DFT results

GFN1-xTB (tight binding) predicts that Si5C [P-6m2, no. 187] has an average volume per atom of 18.3 Å^3/atom.
r2SCAN gives CsVSSe2 [P-1, no. 2] an average volume per atom of 30.0 Å^3/atom.
PBEsol gives Hf2NiAg [Fm-3m, no. 225] an average volume per atom of 17.3 Å^3/atom.
MACE-MPA-0 (machine-learned potential) gives ordered Si0.25Ge0.75O2 [P-4, no. 81] ((001) in-plane biaxial strain of -1.2%) an average volume per atom of 16.4 Å^3/atom.
vdW-DF-cx predicts that SrMgAl4 [P6/mmm, no. 191] (ε_[11-20] = +2%, uniaxial) (remark: doubtful: the k-mesh, or the interpolation on it, may be too coarse) has an average volume per atom of 22.5 Å^3/atom.
PBEsol gives SrCa2O3 [P-3m1, no. 164] an average volume per atom of 14.7 Å^3/atom.
r²SCAN+SOC predicts that Ru2Al3 [I4/mmm] has an average volume per atom of 13.5 Å^3/atom.
PET-OMAD-S (machine-learned potential) gives SrAgAuAl3 [P63/mmc, no. 194] an average volume per atom of 19.6 Å^3/atom.
MS0 predicts that Ca2OsO6 [P-3, no. 147] has an average volume per atom of 11.9 Å^3/atom.
PET-OMat-S (machine-learned potential) predicts that KBaSb [F-43m, no. 216] has an average volume per atom of 47.4 Å^3/atom.
LDA predicts that SrSnSe2 [Cm] has an average volume per atom of 27.5 Å^3/atom.
PBEsol gives ordered KGaSTe0.5Se0.5 [Pm, no. 6] an average volume per atom of 31.3 Å^3/atom.
PBEsol predicts that Ba2NaIn [Fm-3m, no. 225] has an average volume per atom of 39.4 Å^3/atom.
rVV10 predicts that SnSiSe3 [P21/c, no. 14] has an average volume per atom of 28.1 Å^3/atom.
r²SCAN+D3(BJ) gives Hf2TiSe4Te2 [C2/m, no. 12] an average volume per atom of 26.2 Å^3/atom.
r2SCAN gives orthorhombic LaScO3 [Pnma, no. 62] an average volume per atom of 13.3 Å^3/atom. Experimentally, LaScO3 (Pnma) has a volume of 13.31 Å³/atom (diffraction).
r2SCAN gives AgZn2AlO4 [I-42m, no. 121] an average volume per atom of 12.2 Å^3/atom.
r2SCAN gives MnCo2Sn4 [R-3m, no. 166] an average volume per atom of 16.8 Å^3/atom.
r2SCAN gives CaAlGa3 [I-4m2] an average volume per atom of 19.8 Å^3/atom.
PET-OMAD-S (machine-learned potential) gives LiScPtSn [F-43m, no. 216] an average volume per atom of 16.7 Å^3/atom.
HSE03 gives Mg3La2Cu [Pmm2, no. 25] an average volume per atom of 26.6 Å^3/atom.
r²SCANh gives NaOsF6 [R-3] an average volume per atom of 13.1 Å^3/atom.
rVV10 predicts that NO2 [Im-3, no. 204] (under 2 GPa pressure) has an average volume per atom of 11.5 Å^3/atom. Experiment gives NO2 (Im-3) at ambient pressure a volume of 12.94 Å³/atom (100 K, diffraction).
AM05 gives IrRu3 [P63/mmc, no. 194] an average volume per atom of 13.3 Å^3/atom.
LDA predicts that LaAuZnAs2 [P3m1, no. 156] has an average volume per atom of 21.5 Å^3/atom.
HSE06 predicts that ordered Cd0.5Mg0.5Se [P4/mmm, no. 123] has an average volume per atom of 21.9 Å^3/atom.
PBEsol predicts that MoRuIrSi3 [Pmm2, no. 25] has an average volume per atom of 15.6 Å^3/atom.
PBEsol gives AuNiS2 [R-3m, no. 166] an average volume per atom of 16.7 Å^3/atom.
r2SCAN gives Li3NbSe3Te [R3m, no. 160] an average volume per atom of 32.0 Å^3/atom.
r2SCAN predicts that In4NAs3 [Amm2, no. 38] has an average volume per atom of 24.8 Å^3/atom.
HSE06 gives In7SnPb [P312, no. 149] an average volume per atom of 27.3 Å^3/atom.
SevenNet-l3i5 (machine-learned potential) predicts that GaAl2N2P [P3m1, no. 156] (ε_[11-20] = -1.5%, uniaxial) has an average volume per atom of 13.6 Å^3/atom.